First-principles data

Ca₂La₂GaBr₅ (C2/m) by HSE06 → calculated VBM–CBM gap 0.0 eV
RbSnIBr₂ (P4/mbm) by HSE06 → calculated VBM–CBM gap 0.8 eV
Au₃NbTe₄ (P4̄3m) by HSE06 → calculated VBM–CBM gap 1.6 eV
Tl₂HgGeS₄ (I4̄2m) by DD-RSH-CAM with spin-orbit coupling → calculated VBM–CBM gap 1.5 eV
K₂NaNiF₆ (I4/mmm) by r2SCAN+U → calculated VBM–CBM gap 1.1 eV
Bi2ThO4F2 (I4/mmm) by HSE06 → calculated VBM–CBM gap 3.7 eV
Pr3CBr5 (P-1) by HSE06 (remark: 4f levels left out) → calculated VBM–CBM gap 0.9 eV
HoOCl (P4/nmm) by HSE06 (remark: 4f levels left out) → calculated VBM–CBM gap 6.5 eV
Cs2InGaBr6 (Fm-3m) by DD-r2SCANH with spin-orbit coupling → calculated VBM–CBM gap 0.8 eV
ZnHfO3 (R3c) by r2SCANh → calculated VBM–CBM gap 5.2 eV
RbVO₂ (I4̄2d) by r2SCAN+U → calculated VBM–CBM gap 0.5 eV
vacancy-ordered double perovskite Cs₂PdBr₆ (Fm3̄m) by HSE06 → calculated VBM–CBM gap 1.4 eV; vs measured: band gap = 1.58 eV (single crystal, diffuse reflectance)
SrTi₂O₅ (Pmmn) by r²SCAN → calculated VBM–CBM gap 3.6 eV
AcAuSn (P6₃mc) by r²SCAN → calculated VBM–CBM gap 0.0 eV
HgPdS2 (C2/m) by DD-RSH-CAM with spin-orbit coupling → calculated VBM–CBM gap 1.9 eV
Li₄CuCl₅ (P2₁/m) by r²SCAN → calculated VBM–CBM gap 2.9 eV